Simulation summary

formula & space group & system & functional & remark & result & experiment \\
\hline
Al3B5C & Amm2, #38 & - & PBE & - & density of states N(E) averaged over approximately E_F ± 0.2 eV 0.171 states/eV per atom & - \\
Ge4SSe3 & Pm, #6 & -2.25% axial strain in the [010] direction & HSE06@PBE & doubtful: the step to a band edge, which was taken from another method's bands, may not hold here & calculated direct gap E_g,dir 1.411 eV & - \\
rock-salt PbTe & Fm-3m, #225 & - & PET-MAD-S 1.6 (machine-learned potential) & - & G_VRH 20.13 GPa; Young's modulus (Voigt–Reuss–Hill average) 51.47 GPa; elastic tensor component C11 105.0 GPa; elastic tensor component C12 5.57 GPa; elastic tensor component C44 9.83 GPa; polycrystalline Poisson's ratio ν (Hill average) 0.278 & shear modulus 21.1 GPa (300 K, from measured sound speeds, ultrasonic pulse-echo), Young's modulus 58 GPa, C11 107.2 GPa (single crystal, 298 K, adiabatic), C12 7.68 GPa (rock salt, single crystal), C44 13.22 GPa (rock salt, 300 K), Poisson's ratio 0.256 (isotropic average of measured elastic constants) \\
iridium palladium silicide (IrPdSi2) & Pmc2_1, #26 & - & PBEsol & - & density of states N(E) averaged over approximately E_F ± 0.2 eV 0.203 states/eV per atom & - \\
TaVO5 & P2/m & at 15 GPa & HSE06 & - & calculated band gap 2.52 eV & - \\
hafnium molybdenum nitride (HfMo5N6) & P-6m2, #187 & - & optB88-vdW & - & calculated band gap 0.00 eV & - \\
Fe3Li3TeO8 & R-3m, #166 & +0.8% axial strain in the [0001] direction & r2SCAN+rVV10 & - & magnetization M 0.87 μB per atom & - \\
Ga2SeS & - & two-dimensional structure, -2% equibiaxial in-plane strain & PBE+D3(BJ) & doubtful & electron affinity (EA) 3.72 eV & - \\
Zr3BiN & Cmcm & - & revTPSS & - & atomic volume 18.7 Å³ per atom & - \\
Al4NSb3 & P-4m2, #115 & - & r2SCAN+D3(BJ) & doubtful: the gap is so narrow that the bands may be crossed or inverted & calculated direct gap E_g,dir 0.464 eV & - \\
BN & P63/mmc & +3.6% biaxial strain in the (0001) plane & non-SCC DFTB+LJ (tight binding) & doubtful & hole effective mass (harmonic mean over directions) 1.125 m_0 & - \\
Co-Ni-Cu compound CoNiCu & Imm2, #44 & shear strain of +3.6% between the [010] and [100] directions & SevenNet-l3i5 (machine-learned potential) & - & strain energy 6.102 meV/atom; shear stress 4.970 GPa & - \\